First-principles data

At the GGA-PBEsol level, intermetallic GdPt3 (space group Pm-3m) shows an elastic constant C12 of 153.4 GPa, an elastic constant C44 of 95.70 GPa, a largest spin moment on one atom of 6.787 μB, a Poisson's ratio (Hill average) of 0.319, a longitudinal speed of sound in a polycrystal of 4.078 km/s and a transverse speed of sound in a polycrystal of 2.104 km/s.

According to SevenNet-l3i5 (machine-learned potential), Pt3PdGeSi3 (space group Pm) (+1% uniaxial strain along [100]) has a volume of 15.8 Å³ per atom.

At the GGA-PBE level, hexagonal NiSe (space group P6_3/mmc) (remark: doubtful) shows a Drude plasma energy (in the basal plane) of 4.619 eV and a resistivity times mean free path, ρλ (in the basal plane) of 10.94 10⁻¹⁶ Ω m².

At the vdW-DF-cx level, Na3As-type Na3Sb shows a computed band gap of 0.44 eV. As measured, it has a band gap of 1.1 eV (hexagonal, Na3As type, n-type).

At the SevenNet-0 (machine-learned potential) level, MgCd2ZnO4 (space group R3m) shows a volume of 14.6 Å³ per atom.

At the GGA-PBEsol level, w-BN (space group P6_3mc) ((10-10) plane strained biaxially by -1%) (remark: without LO-TO splitting) shows a highest zone-center phonon of 1131 cm⁻¹. Experimentally, unstrained BN (hexagonal, AA' stacking, P63/mmc) has a highest zone-centre phonon of 1367 cm⁻¹ (infrared spectroscopy).

According to GGA-PBE, α-BiFeO3 ((0001) plane strained biaxially by +1%) has a lattice constant a of 5.675 Å, a lattice constant c of 13.92 Å, a density of 8.029 g/cm³, a mean distance to the nearest neighbour of 2.029 Å, a shortest distance from Fe to its first shell of neighbours of 1.961 Å and a longest distance from Fe to its first shell of neighbours of 2.182 Å. Experimentally, unstrained BiFeO3 (R3c) has a density of 8.4 g/cm³. Experimentally, unstrained BiFeO3 (rhombohedral R3c perovskite) has a = 5.58, c = 13.9 Å (298 K, hexagonal axes).

At the DFT-LDA level, SnGe2SiO8 (space group Pmmn) (remark: doubtful: it includes the strain energy of another functional's geometry) shows a formation energy of -2.28 eV per atom.

According to rev-vdW-DF2, Nb4S5Se3 (space group P3m1) ((0001) plane strained biaxially by +3%) has a computed band gap of 0.00 eV.

At the r2SCAN+rVV10 level, B4NPAs2 (space group Pmm2) (remark: doubtful: the gap is so narrow that the bands may be crossed or inverted) shows a computed band gap of 0.11 eV.

According to PET-OMAD-S (machine-learned potential), Ta2O5 (tantalum oxide) (space group Pmmn) ((001) plane strained biaxially by +0.5%) (remark: doubtful) has a volume of 13.9 Å³ per atom. In experiments on unstrained Ta2O5 (Pmmm), the volume is 12.73 Å³/atom (diffraction).

According to GGA-PBEsol, a two-dimensional structure of SnGeSe2 (isotropic in-plane strain of +1%) has an electron effective mass of 0.19 electron masses.

According to GGA-PBEsol, HfZrTiN3 (hafnium zirconium titanium nitride) (space group P3m1) ((0001) plane strained biaxially by +1.5%) has a lattice constant a of 3.183 Å, a lattice constant c of 7.546 Å, a density of 9.019 g/cm³, a mean distance to the nearest neighbour of 2.204 Å, a shortest distance from Ti to its first shell of neighbours of 2.157 Å and a longest distance from Ti to its first shell of neighbours of 2.204 Å.

At the r²SCAN level, Sc2InGaO6 (scandium indium gallium oxide) (space group R3) ((0001) plane strained biaxially by +1%) shows a lattice constant a of 5.355 Å, a lattice constant c of 14.07 Å, a density of 5.281 g/cm³, a mean distance to the nearest neighbour of 2.039 Å, a shortest distance from O to its first shell of neighbours of 1.975 Å and a longest distance from O to its first shell of neighbours of 2.298 Å.

According to r²SCAN, GeSi11 (space group Cm) ((001) plane strained biaxially by +1.2%) has a computed band gap of 0.62 eV.

According to vdW-DF, HfZr2TiSe8 (hafnium zirconium titanium selenide) (space group Amm2) has a formation energy of -1.26 eV per atom.

According to GGA-PBEsol, CuAu-I-type MnNi (pressurized to 3 GPa) has a magnetic moment of 0.00 μB per atom.

At the PET-OMAD-S (machine-learned potential) level, Na2PtC2 (sodium platinum carbide) (space group P-3m1) shows a volume of 18.2 Å³ per atom.

According to rSCAN, a two-dimensional structure of CaI2 (calcium iodide) has an electron affinity of 2.76 eV.

According to PBE+D3(BJ), W2S3Se (space group P3m1) has a lattice constant a of 3.184 Å, a lattice constant c of 12.29 Å, a density of 8.353 g/cm³ and a mean distance to the nearest neighbour of 2.430 Å.

According to rev-vdW-DF2, Ge2Sc2Te5 (space group P-3m1) (remark: without LO-TO splitting) has a highest zone-center phonon of 245 cm⁻¹.

At the GGA-PBE level, rocksalt NiO (remark: not the ground state; doubtful) shows a volume of 9.5 Å³ per atom. Experimentally, it has a volume of 9.08 Å³/atom (diffraction).

At the PET-MAD-S 1.6 (machine-learned potential) level, YGaSe2H2 (space group Pmm2) shows a lowest optical phonon at the zone centre (negative if imaginary) of -740.1 cm⁻¹.

At the GGA-PBEsol level, Sn2GeSi (space group P3m1) shows a computed band gap of 0.00 eV.

At the PBE0 level, K3RbNa4Se4 (potassium rubidium sodium selenide) (space group P-43m) shows a computed smallest direct gap of 3.674 eV.

At the GGA-PBEsol level, Zr2MoN3 (zirconium molybdenum nitride) (space group P-3m1) shows a density of states within about 0.2 eV of the Fermi level of 0.511 states/eV per atom.

According to GGA-PBE, SrBaRu2O6 (strontium barium ruthenium oxide) (space group Fm-3m) (pressurized to 8 GPa) has a spin polarisation near the Fermi level of 3.62 % and a largest spin moment on one atom of 1.125 μB.

According to PET-MAD-S 1.6 (machine-learned potential), intermetallic NiTi2 (space group Fm-3m) has a volume of 16.3 Å³ per atom. As measured, NiTi2 (Fd-3m) has a volume of 14.94 Å³/atom (diffraction).

According to r²SCAN, GeHf2N4 (space group R3m) has a computed smallest direct gap of 1.007 eV.

According to DFT-LDA, RbBr (space group Pm-3m) (-2% biaxial strain in the (001) plane) has a volume of 30.3 Å³ per atom. Experiment gives unstrained RbBr (Fm-3m) a volume of 40.65 Å³/atom (diffraction).

At the PBE0@PBE level, SnGe2Si3N8 (space group Pm) ((001) plane strained biaxially by +1.2%) shows a computed smallest direct gap of 4.689 eV.

At the PBE+D3(BJ) level, V4S3Se3Te2 (space group Pm) shows a magnetic moment of 0.26 μB per atom.